PBEsol run on Hf2ZrTiN4 (Pmmm), carbon atom occupying a nitrogen lattice site (CN) (next to 4 Hf and 2 Ti), C doping level: 12.5% finished: length of lattice vector a = 3.154 Å, b lattice parameter = 4.462 Å, cell parameter along the c axis = 6.319 Å, average nearest-neighbor distance at the 6-coordinate dopant site = 2.184 Å, ΔV_atom/V_atom = 1.087 %
PBEsol run on Cu2InAlO4 (R-3m) finished: length of lattice vector a = 3.061 Å, cell parameter along the c axis = 34.56 Å, density ρ = 5.913 g/cm3, average nearest-neighbor distance = 1.891 Å, shortest interatomic contact = 1.834 Å
PBE run on ordered GaP0.25As0.75 (R3m), silicon atom occupying a gallium lattice site (SiGa) (site 1 of 4), -0.5% biaxial strain in the (0001) plane (cubic {111}), 1 in 16 substituted finished: length of lattice vector a = 4.001 Å, cell parameter along the c axis = 39.47 Å, average nearest-neighbor distance at the 4-coordinate dopant site = 2.375 Å, ΔV_atom/V_atom = 0.073 %
r2SCAN run on HfTi2N3 (I4/mmm) finished: length of lattice vector a = 3.078 Å, cell parameter along the c axis = 13.09 Å
PBE run on ordered AlP0.5As0.5 (Cm), tellurium atom occupying an arsenic lattice site (TeAs) (site 2 of 2), site fraction 1/12 finished: length of lattice vector a = 13.19 Å, b lattice parameter = 3.981 Å, cell parameter along the c axis = 6.899 Å, average nearest-neighbor distance at the 4-coordinate dopant site = 2.701 Å, ΔV_atom/V_atom = 0.703 %
PBE+D3(BJ) run on ordered AlSe0.75S0.25 (P3m1), zinc atom occupying an aluminum lattice site (ZnAl) (site 2 of 4), site fraction 1/16 finished: length of lattice vector a = 3.709 Å, cell parameter along the c axis = 15.80 Å, average nearest-neighbor distance at the 4-coordinate dopant site = 2.459 Å, ΔV_atom/V_atom = -1.289 %
PBEsol run on ordered Zr0.5Ti0.5Si2 (Amm2) finished: length of lattice vector a = 3.604 Å, b lattice parameter = 3.593 Å, cell parameter along the c axis = 14.02 Å
r2SCAN run on Tl3AsSe2S (Cm) finished: length of lattice vector a = 7.537 Å, b lattice parameter = 9.884 Å, cell parameter along the c axis = 6.245 Å, density ρ = 7.091 g/cm3, average nearest-neighbor distance = 2.648 Å, ∠(a, c) of the conventional cell = 117.9 °
PBEsol run on h-MgO (P6_3/mmc) finished: length of lattice vector a = 3.494 Å, cell parameter along the c axis = 4.194 Å, density ρ = 3.019 g/cm3, average nearest-neighbor distance = 2.017 Å, shortest interatomic contact = 2.017 Å [experiment: MgO (magnesia, Fm-3m): density 3.58 g/cm³]
PBE run on AlHfN2F (P-6m2) finished: length of lattice vector a = 3.337 Å, cell parameter along the c axis = 6.111 Å
PBEsol run on ordered Ge0.5Si2.5N4 (I-4), carbon atom occupying a nitrogen lattice site (CN) (next to 1 Ge and 2 Si), C doping level: 6.25% finished: length of lattice vector a = 6.526 Å, cell parameter along the c axis = 6.571 Å, average nearest-neighbor distance at the 3-coordinate dopant site = 1.835 Å, ΔV_atom/V_atom = 1.154 %
PBEsol run on CsCl-type MgTl, tin atom occupying a thallium lattice site (SnTl), Sn doping level: 6.25% finished: length of lattice vector a = 3.613 Å, average nearest-neighbor distance at the 8-coordinate dopant site = 3.127 Å, ΔV_atom/V_atom = -0.262 %
PBEsol run on tetragonal SrTiO3 finished: length of lattice vector a = 5.487 Å, cell parameter along the c axis = 7.809 Å, density ρ = 5.184 g/cm3, average nearest-neighbor distance = 2.084 Å, mean separation ⟨d⟩ between strontium and its 12 closest neighbors = 2.752 Å [experiment: a = 5.511, c = 7.796 Å (diffraction); SrTiO3 (Pm-3m): density 5.12 g/cm³ (293 K)]
rev-vdW-DF2 run on ordered Sb2Se0.5Te2.5 (P2/m) finished: length of lattice vector a = 7.388 Å, b lattice parameter = 4.271 Å, cell parameter along the c axis = 10.37 Å, ∠(a, c) of the conventional cell = 103.5 °
PBEsol run on Pt, substitutional zinc impurity (ZnPt), site fraction 1/27 finished: length of lattice vector a = 3.910 Å, average nearest-neighbor distance at the 12-coordinate dopant site = 2.737 Å, ΔV_atom/V_atom = -0.461 %
PBE run on GaSe, sheet finished: length of lattice vector a = 3.814 Å, thickness excluding van der Waals radii = 4.812 Å
PBE run on LiHgP (R3m), biaxially strained by +3% in the (111) plane finished: length of lattice vector a = 4.486 Å, cell parameter along the c axis = 10.50 Å
PBEsol run on Mg2CdZnO4 (P3m1) finished: length of lattice vector a = 3.325 Å, cell parameter along the c axis = 10.78 Å
r2SCAN run on Y3Sc2InN6 (P3m1), hafnium atom occupying an yttrium lattice site (HfY) (site 3 of 3), site fraction 1/9 finished: length of lattice vector a = 3.337 Å, cell parameter along the c axis = 16.21 Å, average nearest-neighbor distance at the 6-coordinate dopant site = 2.248 Å, ΔV_atom/V_atom = -1.311 %
PBE run on ordered InP0.25As0.75 (Cmm2) finished: length of lattice vector a = 8.680 Å, b lattice parameter = 17.33 Å, cell parameter along the c axis = 6.127 Å
PBEsol run on SnSeO4 (Pnma), indium atom occupying a tin lattice site (InSn), site fraction 1/4 finished: length of lattice vector a = 8.684 Å, b lattice parameter = 5.746 Å, cell parameter along the c axis = 7.348 Å, average nearest-neighbor distance at the 4-coordinate dopant site = 2.278 Å, ΔV_atom/V_atom = -1.341 %
PBEsol run on LiNbO3-type MnTiO3, iron atom occupying a manganese lattice site (FeMn), site fraction 1/8 finished: length of lattice vector a = 5.088 Å, cell parameter along the c axis = 13.80 Å, average nearest-neighbor distance at the 6-coordinate dopant site = 2.081 Å, ΔV_atom/V_atom = -0.591 %
PBEsol run on LiCl (Immm), Cd substituting for Li, under +1.5% of biaxial strain in the (110) plane, 1 in 27 finished: length of lattice vector a = 3.609 Å, b lattice parameter = 3.632 Å, cell parameter along the c axis = 5.137 Å, average nearest-neighbor distance at the 6-coordinate dopant site = 2.779 Å, ΔV_atom/V_atom = 1.544 %
PBE run on AgCrSe2 (R3m) finished: length of lattice vector a = 3.755 Å, cell parameter along the c axis = 21.07 Å [experiment: a = 3.684, c = 21.238 Å (layered R3m, ordered Ag, powder, 300 K, hexagonal setting, X-ray diffraction)]
PBEsol run on In4AlGaP4As2 (P2) finished: length of lattice vector a = 5.794 Å, b lattice parameter = 5.794 Å, cell parameter along the c axis = 9.197 Å
PBE run on KYF4 (R-3m), strontium atom occupying a potassium lattice site (SrK), site fraction 1/4 finished: length of lattice vector a = 4.039 Å, cell parameter along the c axis = 20.67 Å, average nearest-neighbor distance at the 6-coordinate dopant site = 2.493 Å, ΔV_atom/V_atom = -1.551 %
PBE run on Mg2AgZn (Fm-3m) finished: length of lattice vector a = 6.639 Å, density ρ = 5.036 g/cm3, average nearest-neighbor distance = 2.875 Å, shortest interatomic contact = 2.875 Å
PBEsol run on EuF2 (Fm-3m), sulfur atom occupying a fluorine lattice site (SF), site fraction 1/16 finished: length of lattice vector a = 5.832 Å, average nearest-neighbor distance at the 4-coordinate dopant site = 2.617 Å, ΔV_atom/V_atom = 4.324 %
PBE run on Ga2Al2N3P (Cm) finished: length of lattice vector a = 12.34 Å, b lattice parameter = 3.356 Å, cell parameter along the c axis = 5.800 Å
PBE run on GaAlAsSb (P3m1) finished: length of lattice vector a = 4.233 Å, cell parameter along the c axis = 6.966 Å, density ρ = 4.508 g/cm3, average nearest-neighbor distance = 2.549 Å, shortest interatomic contact = 2.496 Å
PBE run on Hf3ZrNb2N6 (P3m1), P substituting for N (site 2 of 6), 1 in 18 finished: length of lattice vector a = 3.223 Å, cell parameter along the c axis = 15.72 Å, average nearest-neighbor distance at the 6-coordinate dopant site = 2.447 Å, ΔV_atom/V_atom = 2.963 %
PBE+D3(BJ) run on NbMo3S8 (Pmm2) finished: length of lattice vector a = 3.191 Å, b lattice parameter = 11.91 Å, cell parameter along the c axis = 5.529 Å